Simulation summary

* AlGa2In2P5 (Imm2, orthorhombic): HSE06 calculated minimum direct band gap 2.266 eV, harmonic average of the effective mass of holes over crystal directions 0.258 m_e
* MgO2Zn (P-6m2, hexagonal), at 2 GPa: HSE06 calculated minimum direct band gap 3.705 eV [observed: MgO2Zn (alloy, P63mc): band gap = 4.5 eV (film)]
* STeZn2 (P3m1, trigonal): PBEsol calculated minimum direct band gap 0.222 eV
* C3Ga4 (R-3m, rhombohedral), +1.6% biaxial strain in the (0001) plane: evGW0@PBEsol calculated minimum direct band gap 1.903 eV
* B4P3N (Imm2), +3% biaxial strain in the (010) plane, other dimensions held: LDA (remark: doubtful: the gap is so narrow that the bands may be crossed or inverted) calculated minimum direct band gap 0.507 eV
* CuGaO6Sn2 (R3, rhombohedral), on the lattice of CuAlSn2O6: BLYP+U calculated minimum direct band gap 0.288 eV
* TiZrO4 (Pmc21): DD-r2SCANH calculated minimum direct band gap 5.873 eV [observed: TiZrO4 (alloy, Pbcn): band gap = 3.65 eV (diffuse reflectance at room temperature)]
* AlAsGa4Sb4 (Imm2, orthorhombic): HSE06 calculated minimum direct band gap 0.923 eV, harmonic average of the effective mass of holes over crystal directions 0.113 m_e
* RbKAlF5 (Pmmm), +1.5% shear strain between [010] and [100]: DD-RSH-CAM+SOC calculated minimum direct band gap 13.51 eV
* O8Se3Te (Ama2, orthorhombic), -1% uniaxial strain along [010]: DSH calculated minimum direct band gap 6.056 eV
* AsBa2K2P (P-4m2, tetragonal): HSE06 calculated minimum direct band gap 1.633 eV
* F2Mn2OSr2Te2 (I4/mmm, tetragonal), on the lattice of Sr2Mn2OSe2F2: PBEsol (remark: doubtful: the gap is so narrow that the bands may be crossed or inverted) calculated minimum direct band gap 0.271 eV
* Ge2O8SiZr (Immm, orthorhombic), at 5 GPa: HSE06 calculated minimum direct band gap 4.553 eV
* BaCO3 (barium carbonate) (R3m, rhombohedral): r2SCAN calculated minimum direct band gap 5.374 eV
* Cl4CsK3 (Cmmm, orthorhombic), +3% biaxial strain in the (010) plane: r2SCAN calculated minimum direct band gap 5.428 eV
* Pb4SSe2Te (R3m, rhombohedral), -1.5% biaxial strain in the (11-20) plane: HSE06 calculated minimum direct band gap 0.814 eV, E(ε) − E(0) 4.108 meV per atom, average in-plane stress (tensile positive) -1.506 GPa